Simulation summary

With PET-OMat-S (machine-learned potential), we obtain for SiGe [R-3m] (biaxially strained by +3% in the (11-20) plane) a lowest optical phonon frequency at Γ (imaginary shown as negative) of 56.27 cm^-1.
Calculations on BeCdGeS2O2 [C2] with PBEsol yield a calculated band gap of 1.28 eV.
Calculations on Be2ZnHgS4 [P-42m] with HSE06 yield a crystallographic density Dx of 4.698 g/cc, an average nearest-neighbor distance of 2.221 Å, a lattice parameter a of 5.193 Å, a cell parameter along the c axis of 5.403 Å and an average of the 4 shortest interatomic distances from the Be site of 2.154 Å.
With r2SCAN, we obtain for Ni6SnSb [P-6m2] a formation energy per atom of -0.11 eV per atom.
With LDA, we obtain for TeAsF [P3m1] a lowest optical phonon frequency at Γ (imaginary shown as negative) of 73.31 cm^-1.
Calculations on HfNb2C2 [Immm] with MACE-MPA-0 (machine-learned potential) yield a formation energy per atom of -0.68 eV per atom.
Calculations on rock-salt magnesium selenide [Fm-3m] (under uniaxial strain of -1.5% in the [111] direction) with PBEsol yield a low-frequency dielectric constant of 16.8.
Calculations on zinc germanate [Imma] (at the lattice parameters of Zn2ZrO4) with SevenNet-l3i5+D3(BJ) (machine-learned potential) (remark: without LO-TO splitting) yield a highest-frequency Γ mode without LO–TO splitting of 573 cm^-1. In experiments on unstrained Zn2GeO4 (R-3), the highest zone-centre phonon is 802 cm⁻¹ (micro-Raman).
With HSE06, we obtain for Ag5InO4 [P2/m] a calculated band gap of 0.00 eV.
With HSEsol, we obtain for Ga7NP3Sb3 [R3m] a calculated band gap of 0.00 eV.
Calculations on Ca4Se2BrCl3 [Cm] with r2SCAN yield a lowest optical phonon frequency at Γ (imaginary shown as negative) of 72.78 cm^-1, a direction-averaged optical dielectric constant of 3.386 and a static refractive index n(0) averaged over directions of 1.840.
With SevenNet-l3i5 (machine-learned potential), we obtain for L12 Pt3Ag [Pm-3m] (biaxially strained by +1.6% in the (001) plane) an energy relative to the unstrained structure of 3.356 meV/atom and a mean biaxial stress (tension positive) of 1.969 GPa.
With r2SCAN+D3(BJ), we obtain for VMoS4 [Amm2] (at the lattice parameters of WMoS4) (remark: without LO-TO splitting) a highest-frequency Γ mode without LO–TO splitting of 431 cm^-1.
Calculations on Lu2InSn3O6 [C2/m] (biaxially strained by -2% in the (010) plane) with HSE06 yield an atomic volume of 16.0 Å³/atom.
Calculations on GaAl5PAs5 [P3m1] (biaxially strained by -1.2% in the (0001) plane) with PBEsol (remark: without LO-TO splitting) yield a highest-frequency Γ mode without LO–TO splitting of 439 cm^-1.
Calculations on GdSiO [C2/m] (under uniaxial strain of -2% in the [11-20] direction) with PBEsol yield a calculated band gap of 0.49 eV.